[GGA-PBEsol] cubic Ca2FeTeO6 [Fm-3m]: total magnetic moment per atom = 0.41 μ_B/atom
[GGA-PBE] orthorhombic SnSi4C5 [Imm2], (001) in-plane biaxial strain of -4.5%, no out-of-plane cell relaxation (remark: doubtful): strain energy E_s = 73.75 meV atom⁻¹
[GGA-PBEsol] zeta-CrZn13: crystal density = 7.535 g/cm^3, avg. NN distance r_NN = 2.542 Å, a-axis length = 10.46 Å, b-axis lattice constant = 7.587 Å, unit cell dimension c = 5.103 Å, lattice angle β of the conventional cell = 101.0 °
[GGA-PBE] hexagonal Ti2MoAlC2 [P6_3mc], at 2.5 gigapascals: volume = 12.3 Å³ per atom
[MACE-MPA-0 (machine-learned potential)] monoclinic HfZrS4 [Pc]: volume = 20.2 Å³ per atom
[DFT-LDA] monoclinic Cd3ZnO4 [Cm]: avg. NN distance at the O site (4 neighbors) = 2.118 Å
[GGA-PBEsol] monoclinic B2NP [Cm], (001) in-plane biaxial strain of +1.5%, no out-of-plane cell relaxation: avg. NN distance r_NN = 1.703 Å, d_min(B–first shell) = 1.547 Å, longest center-to-vertex distance in the B coordination polyhedron = 1.945 Å
[r²SCAN] orthorhombic PdNi [Pmmn], ferromagnetic order: DOS near E_F (about ±0.4 eV) = 1.155 states/eV per atom, spin polarisation in the vicinity of the Fermi level = -74.52 %, maximum local spin moment = 0.947 μB
[MACE-MPA-0 (machine-learned potential)] Nb3TiO8 [P2/m]: lowest zone-center optical phonon frequency (negative if imaginary) = 52.96 cm⁻¹
[GGA-PBE] BiSbS3, sheet: calculated bandgap energy = 0.84 eV
[LAK] La2ScAlO6 [Fm-3m]: volume = 12.3 Å³ per atom
[GGA-PBE] cubic caesium hexafluorosilicate [Fm-3m]: bulk modulus K = 16 GPa
[PET-OMat-S (machine-learned potential)] YGaAlN3 [P3m1]: lowest zone-center optical phonon frequency (negative if imaginary) = 80.71 cm⁻¹
[GGA-PBEsol] orthorhombic cadmium selenite [Pnma]: a-axis length = 6.269 Å, b-axis lattice constant = 8.060 Å, unit cell dimension c = 5.313 Å, crystal density = 5.923 g/cm^3, avg. NN distance r_NN = 1.840 Å, d_min(Se–first shell) = 1.726 Å [measured: a = 6.277, b = 8.085, c = 5.294 Å (298 K, diffraction, on the paper's own axes)]
[GFN1-xTB (tight binding)] Al4As3P [P3m1] (remark: without LO-TO splitting): maximum zone-center phonon frequency (no LO-TO splitting) = 414 cm⁻¹
[PET-OMAD-S (machine-learned potential)] rhombohedral B2Al2Sb3As [R3m]: volume = 21.9 Å³ per atom
[MACE-MPA-0+D3(BJ) (machine-learned potential)] wurtzite BP [P63mc]: bulk modulus K = 149 GPa [measured: BP (zinc blende, F-43m): bulk modulus = 173 GPa (elastic measurements)]
[HSE06@PBE] orthorhombic SnGe2SiO8 [Cmm2]: calculated minimum direct band gap = 3.202 eV
[HSE06@PBE] NbN [I41md], +2% biaxial strain in the (100) plane: calculated minimum direct band gap = 1.202 eV
[r²SCAN] ZrTi3Mo4Si8 [C2] (remark: doubtful: it includes the strain energy of another functional's geometry): ΔH_f = -0.31 eV atom⁻¹
[WC] CsCuBr3 [P63/mmc] (remark: doubtful: it includes the strain energy of another functional's geometry): ΔH_f = -1.03 eV atom⁻¹
[r²SCAN] B2 cobalt monoaluminide [Pm-3m], biaxial ε_∥ = -0.5%, (110) plane: volume = 11.2 Å³ per atom
[revTPSS] hexagonal TaReS2Se2 [P-6m2] (remark: doubtful: it includes the strain energy of another functional's geometry): ΔH_f = -0.52 eV atom⁻¹
[HSE06@PBE] tetragonal silver niobium oxide: calculated bandgap energy = 2.80 eV [measured: AgNbO3 (phase not stated): band gap = 2.9 eV]
[DFT-LDA] orthorhombic KInHf2Se6 [Amm2]: DOS near E_F (about ±0.2 eV) = 0.241 states/eV per atom
[MACE-MPA-0 (machine-learned potential)] rock-salt indium(III) nitride, biaxial ε_∥ = -2.25%, (001) plane: lowest zone-center optical phonon frequency (negative if imaginary) = 67.00 cm⁻¹
[MACE-MPA-0 (machine-learned potential)] rhombohedral Pb3Cd2S4Se [R3m]: ΔH_f = -0.52 eV atom⁻¹
[GGA-PBEsol] NbSnO4 [Cmmm]: volume = 12.1 Å³ per atom
[Stillinger-Weber (force field)] rhombohedral HgZnSTe [R3m]: elastic stiffness constant C44 = 17.85 GPa
[mBJ] alpha-cadmium indium selenide, biaxial ε_∥ = +1%, (001) plane: conduction-band effective mass = 0.21 m₀ [measured: unstrained CdIn2Se4 (α, P-42m): electron mass = 0.15 m_e (300 K, thermoelectric power)]
[GGA-PBEsol] rhombohedral Ge5SiN8 [R-3m], uniaxial strain ∥ [1-100]: -3.6%: stress along the uniaxial loading direction (positive for tension) = -17.20 GPa
[rVV10] WMoSTe3 [P3m1] (remark: without LO-TO splitting): maximum zone-center phonon frequency (no LO-TO splitting) = 360 cm⁻¹